Formula & Space group & Case & Theory & Remark & Result & measured \\
\hline
orthorhombic perovskite ScAlO$_3$ & - & - & a model fitted to full electron-phonon transport (PBEsol, on bands fitted to HSE06's) & - & peak directionally averaged thermoelectric power factor for electrons, predicted by a model fit to full matrix elements 5.5 μW/(cm K²) & - \\
ZrCuSn & Pnma & - & DFT (r2SCAN) & - & width of the energy window where the principal components of Re ε differ in sign 0.00 eV; chroma 1; L* 73.1; red–green coordinate a* 1; colour coordinate b* -1; plasma energy (minimum over polarisation directions) 2.66 eV & - \\
ScTe$_2$ & C2/m & - & DFT (r2SCAN) & - & D$_{calc}$ 5.35 g cm⁻³; ΔE vs. competing phases 42 meV/atom; atomization energy per atom 4.01 eV per atom & - \\
hexagonal close-packed Li & - & - & DFT (r2SCAN) & - & charge-current spin polarization P$_j$ (majority spin positive) 0.00 %; minimum plasma frequency over all directions 6.63 eV; max. eigenvalue of the ω$_p$ tensor 6.68 eV; product of bulk resistivity and electron mean free path 10.1 10⁻¹⁶ Ω m²; resistivity–mean free path product along the most favorable axis 10.0 10⁻¹⁶ Ω m²; resistivity–mean free path product along the least favorable axis 10.3 10⁻¹⁶ Ω m² & - \\
Ba$_2$CuUO$_6$ & I4/m & - & hybrid DFT (HSE06) & - & calculated lowest direct bandgap 3.15 eV; D$_{calc}$ 7.53 g cm⁻³; ΔE vs. competing phases 38 meV/atom & - \\
CuCd$_2$GaTe$_4$ & I-4 & - & r2SCAN+rVV10 & - & D$_{calc}$ 5.91 g cm⁻³; ΔE vs. competing phases 12 meV/atom; atomization energy per atom 2.89 eV per atom & - \\
Ag$_2$HgSiSe$_3$S & Pmn2$_1$ & (0 1 0)-oriented surface & DFT (r2SCAN) & - & specific surface energy 0.2 J/m² & - \\
GaN & - & - & derived from AMSET without the carriers' screening of phonons (r2SCAN's bands fitted to HSE06's, with spin-orbit coupling), and from the phonons' Boltzmann equation (r2SCAN) & - & peak n-type ZT at 600 K with the lattice thermal conductivity scaled from 300 K 0.0022 & - \\
NiNbO$_4$ & I4$_1$md & - & DFT (r2SCAN) & without scattering by spins & phononic thermal conductivity κ$_{ph}$ parallel to the crystallographic a axis at 300 K from the BTE at the r2SCAN level 5.25 W m⁻¹ K⁻¹; b-axis κ$_l$ at T = 300 K obtained by solving the BTE with the r²SCAN functional 5.25 W m⁻¹ K⁻¹; phonon thermal conductivity along the c axis at 300 K from r2SCAN Boltzmann transport calculations 7.01 W m⁻¹ K⁻¹; Tr(κ$_L$)/3 of the isotopically pure material at 300 K (BTE, r2SCAN functional) 5.86 W m⁻¹ K⁻¹; r2SCAN-BTE phonon thermal conductivity at 300 K, maximised over all directions 7.01 W m⁻¹ K⁻¹ & - \\
TmPtGe$_2$ & Immm & - & DFT (r2SCAN) & - & B$_0$ 127 GPa & - \\
scheelite LuVO$_4$ & - & - & DD-RSH-CAM with spin-orbit coupling & - & calculated electronic band gap 5.4 eV & LuVO4 (I41/amd): band gap 3.87 eV (luminescence excitation spectra) \\
BiInO4 & Cmmm & - & Meep, on r2SCAN & - & contrast for dense lines and spaces on the mask 99.9 %; mask-induced best-focus difference between two pitches 16.2 nm & - \\